First-principles data

Task: estimate the r2SCAN result for yttrium beryllium oxide (Y2BeO4) (space group Pnma).
Answer: formation energy -3.53 eV per atom

Q: What does r2SCAN give for thallium iron molybdenum oxide (Tl2Fe2Mo2O13) (space group P312)?
A: The largest atomic moment is 3.61 μB, the magnetisation is 0.00 T and the lead of parallel spins over the best other order is -64 meV per magnetic atom.

Task: estimate the r2SCAN result for B1 Si2 Ti6 (space group P-62m).
Answer: volume 14.6 Å³ per atom
As measured, it has a volume of 14.86 Å³/atom (diffraction).

Task: estimate the HSE06+D3 result for I8 Nb4 O5 (space group C2).
Answer: calculated band gap 1.49 eV

Q: What does RPBE give for the Li-Ca-Tl compound LiCa2Tl (space group Fm-3m) (compare: elements)?
A: The volume in RPBE is 30.38 Å³ per atom and the formation energy in RPBE is -0.261 eV per atom.

Q: What does r2SCAN give for iron nickel nitride (Fe2NiN) (space group C2221)?
A: The net magnetic moment is 0.00 μB per atom.

Q: What does r2SCAN give for potassium copper zirconium sulfide (KCuZrS3) (space group Cmcm)?
A: The formation energy is -1.49 eV per atom.

Q: What does HSEsol give for francium silver sulfide (FrAg3S2) (space group P-3m1)?
A: The formation energy is -0.48 eV per atom.

Q: What does r2SCAN+rVV10 give for VP2O7 (space group P21) (remark: the magnetic order is undecided)?
A: The net magnetic moment is 0.10 μB per atom.

Task: estimate the r2SCAN result for barium magnesium antimonide (BaMg2Sb2) (space group P-3m1).
Answer: density 4.38 g/cm³, energy above competing phases -112 meV/atom and cohesive energy 3.08 eV/atom
In experiments on it, the density is 4.47 g/cm³ (Al2CaSi2 type, X-ray density).

Q: What does r2SCAN give for Fe5 P1 S3 Y1 (space group Pm)?
A: The volume is 16.0 Å³ per atom.

Task: estimate the r2SCAN result for Na3FeO2 (space group Fmmm).
Answer: formation energy -1.24 eV per atom

Q: What does r2SCAN+rVV10 give for PdCl2 (space group P42/nmc)?
A: The volume is 22.9 Å³ per atom.
Measurements on PdCl2 (Pnnm) find a volume of 23.33 Å³/atom (diffraction).

Q: What does a Pourbaix diagram (r2SCAN, with tabulated energies of ions and oxides) give for thallium molybdenum sulfide (TlMo3S3) (space group P63/m)?
A: The share of its atoms other than O and H that dissolve or leave as gas at pH 0 and 0 V is 36 %, the volume of the solids with oxygen that it turns into at pH 0 and 0 V, over its own is 0.0 and the driving force to decompose in water at pH 0 and 0 V is 0.41 eV per atom.

Q: What does a learned potential, which relaxed it where DFT didn't give for yttrium nickel hydride (YNiH3) (space group Pm-3m)?
A: The volume, as a learned potential alone relaxes it is 8.50 Å³ per atom, the formation energy, as a learned potential alone relaxes it is -0.475 eV per atom and the energy above rivals, as a learned potential alone relaxes it is 73 meV per atom.

Task: estimate the the Hubbard-I limit (on PBEsol, with multiplets scaled as the lanthanides' are) result for beryllium uranium nitride (Be4UN4) (space group I4/m).
Answer: f ion's valence in the Hubbard-I limit 4 and energy to bring an electron from the filled bands into the f shell, in the Hubbard-I limit 1.2 eV

Task: estimate the PBE result for titanium iridium silicide (TiIrSi) (space group Pnma).
Answer: volume 14.7 Å³ per atom

Q: What does HSE06 give for tetragonal thallium indium telluride?
A: The calculated least direct gap is 1.21 eV.

Q: What does HSE06 give for Ac1 F2 Na1 Te1 (space group R-3m)?
A: The formation energy is -2.94 eV per atom.

Q: What does r2SCAN+rVV10 give for Ba2MgSb2 (space group Ibam)?
A: The density is 4.81 g/cm³, the energy above competing phases is -36 meV/atom and the cohesive energy is 3.54 eV/atom.

Q: What does r2SCAN+U give for strontium osmium vanadium oxide (Sr2OsVO6) (space group C2/m)?
A: The density is 7.09 g/cm³ and the energy above competing phases is 61 meV/atom.

Q: What does r2SCAN+U+V (U and V by linear response) give for Fe2OsAs6 (space group Pnnm) (element: Fe)?
A: The largest moment of an atom by r2SCAN+U+V is 0.00 μB.

Q: What does r2SCAN give for Sc3Ga2Si (space group Cmcm)?
A: The formation energy is -0.76 eV per atom.

Q: What does G0W0@r2SCAN give for LiBO2 (lithium metaborate) (space group P212121)?
A: The calculated excess of the least direct gap over the band gap by G0W0, before the exciton is 0.20 eV.

Task: estimate the HSE06 result for cesium sodium selenide (CsNaSe) (space group P4/nmm).
Answer: calculated least direct gap 3.23 eV

Q: What does r2SCAN+rVV10 with independent particles and HSE06's gap, at long wavelengths give for B2 Cs1 O6 Ta1 (space group Cc) (gap: HSE06, wavelength: 589, thickness: 500)?
A: The long-wave refractive index by independent particles is 1.78 and the long-wave birefringence by independent particles is 0.027.

Task: estimate the r2SCAN+rVV10 result for manganese tin sulfide (Mn2SnS4) (space group Cmmm).
Answer: net magnetic moment 0.00 μB per atom

Task: estimate the r2SCAN+U result for rubidium nickel palladium fluoride (Rb2NiPdF6) (space group I4/mmm).
Answer: volume 15.4 Å³ per atom

Q: What does HSE06 give for KCu2O2 (space group Cmcm)?
A: The largest atomic moment is 0.68 μB, the magnetisation is 0.00 T and the lead of parallel spins over the best other order is 0.0 meV per magnetic atom.

Q: What does r2SCAN give for potassium silver fluoride (K2AgF6) (space group I4/mmm)?
A: The volume is 15.7 Å³ per atom.

Q: What does r2SCAN give for the Sc-Zr-Co compound Sc2Zr3Co13 (space group P3m1)?
A: The formation energy is -0.20 eV per atom.

Q: What does r2SCAN give for the Y-Ni-Zn compound Y2Ni6Zn11 (space group R-3m)?
A: The net magnetic moment is 0.00 μB per atom.